First-principles data

crystal & space group & measured & theory & average volume per atom [Å^3/atom] \\
\hline
CdTe & Pnnm & CdTe (F-43m): volume = 34.01 Å³/atom (diffraction) & r2SCAN+rVV10 & 34.9 \\
Sr16Bi2Zr3Ti11O48 & P1 & - & r2SCANh & 12.8 \\
HfMnB4 & Cmmm & - & r²SCAN & 8.8 \\
Al16GeAs15 & I-43m & - & r²SCAN & 23.0 \\